Q: What does vdW-DF-cx give for a 2D slab of SnMgSSe (+2.25% equibiaxial in-plane strain)?
A: The lowest zone-center optical phonon frequency (negative if imaginary) is 30.65 cm^-1.

Q: What does mBEEF give for MgAg<sub>2</sub>C<sub>2</sub>O<sub>6</sub> [P-3] (remark: doubtful: it includes the strain energy of another functional's geometry)?
A: The formation enthalpy is -1.47 eV atom⁻¹.

Q: What does MACE-MPA-0 (machine-learned potential) give for Co3Sn2Pd2Ni [P-4m2] (remark: doubtful: it relaxed to a cell whose proportions differ from the given one's by over 8%)?
A: The incompressibility is 137 GPa.

Task: estimate the PBEsol result for V<sub>8</sub>CrW<sub>3</sub> [C2/m].
Answer: D(E) averaged from about 0.4 eV below to about 0.4 eV above E<sub>F</sub> 1.167 states/eV per atom

Task: estimate the r2SCAN result for TiCu<sub>2</sub>Al [P4/mmm].
Answer: volume 13.6 A^3/atom
Experiment gives TiCu2Al (Fm-3m) a volume of 13.66 Å³/atom (diffraction).

Q: What does WC give for Sc<sub>5</sub>HfN<sub>5</sub> [C2/m] (under an applied pressure of 6 GPa)?
A: The D(E) averaged from about 0.4 eV below to about 0.4 eV above E<sub>F</sub> is 0.278 states/eV per atom.

Task: estimate the r2SCAN result for Fe<sub>4</sub>Ge [I4/m] (all spins aligned parallel).
Answer: D(E) averaged from about 0.4 eV below to about 0.4 eV above E<sub>F</sub> 0.596 states/eV per atom, spin polarization near the Fermi level -37.57 % and largest atomic spin magnetic moment 2.705 μ_B

Task: estimate the rev-vdW-DF2 result for AsFI₂ [Cm] (remark: doubtful).
Answer: hole eff. mass (directional harmonic avg.) 0.474 m₀

Task: estimate the r²SCAN+rVV10 result for SnMoSe4 [Cm].
Answer: unit-cell parameter a 12.32 angstrom, unit-cell parameter b 3.518 angstrom, lattice constant c 6.574 angstrom, mass density 6.282 g/cm3, mean nearest-neighbor separation 2.574 angstrom and β angle of the conventional unit cell 100.1 degrees

Q: What does r²SCAN+D3(BJ) give for Cu3AsSe4 [P-43m] (-3% uniaxial strain along [001])?
A: The D(E) averaged from about 0.2 eV below to about 0.2 eV above E<sub>F</sub> is 0.370 states/eV per atom.

Q: What does LDA give for InB<sub>4</sub>NP<sub>4</sub> [R3m] (remark: doubtful: it includes the strain energy of another functional's geometry)?
A: The formation enthalpy is -0.21 eV atom⁻¹.

Q: What does PBEsol give for half-Heusler TiCoAs (remark: without LO-TO splitting)?
A: The highest-frequency Γ mode without LO–TO splitting is 294 cm^-1.

Task: estimate the SevenNet-0 (machine-learned potential) result for Fe3CoNi12 [P4/mmm].
Answer: Voigt–Reuss–Hill shear modulus 58.02 GPa, E<sub>VRH</sub> 157.0 GPa, elastic stiffness c11 225.9 GPa, elastic stiffness c12 155.7 GPa, elastic stiffness c13 155.5 GPa and elastic stiffness c33 221.7 GPa

Task: estimate the r2SCAN result for Ru3Rh2Co2 [C2/m] (remark: doubtful: it includes the strain energy of another functional's geometry).
Answer: formation enthalpy 0.14 eV atom⁻¹

Q: What does SCAN+rVV10 give for In<sub>4</sub>AlPSb<sub>4</sub> [Imm2]?
A: The D(E) averaged from about 0.2 eV below to about 0.2 eV above E<sub>F</sub> is 0.012 states/eV per atom.

Task: estimate the r2SCAN result for Y2TiNiSi2 [P-4m2].
Answer: mass density 4.948 g/cm3, mean nearest-neighbor separation 2.670 angstrom, unit-cell parameter a 3.988 angstrom, lattice constant c 7.185 angstrom and mean bond length between the Ni site and its 8 nearest neighbours 2.674 angstrom

Task: estimate the r²SCAN+D3(BJ) result for C<sub>3</sub>H<sub>12</sub>GaN [R3m] (under an applied pressure of 8 GPa).
Answer: computed band-gap energy 5.58 eV

Q: What does PET-OMAD-S (machine-learned potential) give for hawleyite (CdS)?
A: The volume is 24.7 A^3/atom.
When it is measured, the volume is 24.81 Å³/atom (diffraction).

Q: What does HSE06 give for MgAsP [C222] (+1.5% shear strain between [001] and [010])?
A: The computed E<sub>g</sub>^dir is 1.756 eV, the median ħω of optical transitions is 4.959 eV, the strain energy per atom is 0.493 meV/atom and the shear stress σ<sub>s</sub> is 0.457 GPa.

Q: What does PET-MAD-S 1.6 (machine-learned potential) give for Cd4SSeTe2 [I-42m]?
A: The formation enthalpy is -0.66 eV atom⁻¹.

Task: estimate the PET-OMat-S (machine-learned potential) result for TaRuCoGa [F-43m] (+1% biaxial strain parallel to (111)).
Answer: volume 14.4 A^3/atom

Q: What does PBEsol+SOC give for CoCN2 [P63/mmc]?
A: The D(E) averaged from about 0.2 eV below to about 0.2 eV above E<sub>F</sub> is 0.381 states/eV per atom.

Q: What does r2SCAN give for AuSeO3 [P21/m] (remark: doubtful: it includes the strain energy of another functional's geometry)?
A: The formation enthalpy is -0.17 eV atom⁻¹.

Task: estimate the SevenNet-l3i5 (machine-learned potential) result for Na<sub>4</sub>BaAs<sub>2</sub> [R-3m].
Answer: elastic stiffness c44 13.22 GPa, ν (Hill average) 0.280, longitudinal wave speed c<sub>L</sub> in a polycrystal 3.690 km/s, transverse elastic wave velocity in the polycrystal 2.042 km/s and elastic-constant Debye temperature T<sub>D</sub> 223.8 K